formula & symmetry & case & theory & remark & result & measured \\
\hline
NaO2 & Pnnm & - & hybrid DFT (HSE06) & - & calculated energy band gap 2.64 eV & - \\
MnFeSe2 & P-3m1 & - & DFT (r2SCAN) & - & maximum atomic magnetic moment μ$_{max}$ 4.27 μB & - \\
Ca6Zr5TiF36 & C2/m & - & PBE0 & - & magnetic moment per atom 0.00 μB/atom & - \\
β-CuSCN & P6$_3$mc & - & DFT (r2SCAN) & - & shear modulus μ 16 GPa; Young's modulus 44 GPa & - \\
Mn13Fe4Co3B19 & P1 & - & DFT (r2SCAN) & - & average volume per atom 8.3 A^3/atom & - \\
KNaMn$_2$O$_4$ & Pm & - & r²SCAN+U+rVV10 & - & maximum atomic magnetic moment μ$_{max}$ 3.32 μB; magnetisation μ$_{0M}$ 0.00 T; energy of the lowest non-ferromagnetic order relative to the ferromagnetic state -58 meV per magnetic atom & - \\
LiBO$_2$ & Cmc2$_1$ & - & r²SCANh & - & magnetic moment per atom 0.00 μB/atom & - \\
NH$_4$PCl$_4$ & C2/m & - & r²SCAN+D4 & - & density 1.56 g/cm^3 & - \\
LuFeSi & Pnma & nonmagnetic calculation & DFT (r2SCAN) & - & average volume per atom 15.6 A^3/atom & - \\
Mn$_3$Al$_2$O$_8$ & P$\bar{1}$ & - & DFT (r2SCAN) & - & E$_{form}$ -2.49 eV atom⁻¹ & - \\
MgBeP$_2$O$_7$ & P1 & - & hybrid DFT (HSE06) & - & magnetic moment per atom 0.00 μB/atom & - \\
Ni$_6$CuAl & P4/mmm & - & DFT (r2SCAN) & - & E$_{form}$ -0.17 eV atom⁻¹ & - \\
PrThSbSe & R3m & - & r²SCAN+rVV10 & - & bulk elastic modulus 82 GPa & - \\
Ag$_2$HgS$_2$ & C2/m & - & r²SCAN+D4 & - & average volume per atom 23.1 A^3/atom & Ag2HgS2 (P21/c): volume 20.34 Å³/atom (diffraction) \\
Lu2Ag2Tl & P4/mbm & - & DFT (r2SCAN) & - & average volume per atom 22.7 A^3/atom & - \\
RbPt$_3$B$_2$ & P6/mmm & - & DFT (r2SCAN) & - & E$_{form}$ -0.22 eV atom⁻¹ & - \\
Cu(OH)F & Pna2$_1$ & - & DFT (r2SCAN) & - & average volume per atom 8.9 A^3/atom & Cu(OH)F (P21/c): volume 9.87 Å³/atom (diffraction) \\
Sc7As3 & P63mc & - & DFT (r2SCAN) & the magnetic order is undecided & maximum atomic magnetic moment μ$_{max}$ 0.17 μB; magnetisation μ$_{0M}$ 0.06 T; magnitude of the spin polarization at the Fermi level 29 %; energy of the lowest non-ferromagnetic order relative to the ferromagnetic state 3 meV per magnetic atom & - \\
Ba$_3$Si$_4$B$_4$O$_{17}$ & P1 & compare: mixture & BEEF-vdW & - & BEEF-vdW formation energy -2.796 eV atom⁻¹; formation energy uncertainty from the BEEF-vdW ensemble 0.230 eV atom⁻¹; ensemble uncertainty of the reaction energy for formation from the competing phases 3 meV atom⁻¹; fraction of the ensemble in which it is lower in energy than the mixture of competing phases 0.0 % & - \\
ScCrReB6 & Pmma & - & DFT (PBE) & - & magnetic moment per atom 0.18 μB/atom & - \\
WSbO$_5$F & Cc & - & DFT (r2SCAN) & - & average volume per atom 17.1 A^3/atom & - \\
KBiFe$_2$O$_5$ & P4/mmm & - & r²SCAN+rVV10 & - & E$_{form}$ -1.67 eV atom⁻¹ & - \\
Lu2ThWO8 & I-4 & - & DFT (r2SCAN) & - & density 9.53 g/cm^3; formation energy with respect to competing phases 81 meV atom⁻¹; atomization energy per atom 7.20 eV atom⁻¹ & - \\
HfTiRu$_2$ & P4/mmm & - & DFT (r2SCAN) & - & average volume per atom 15.7 A^3/atom & - \\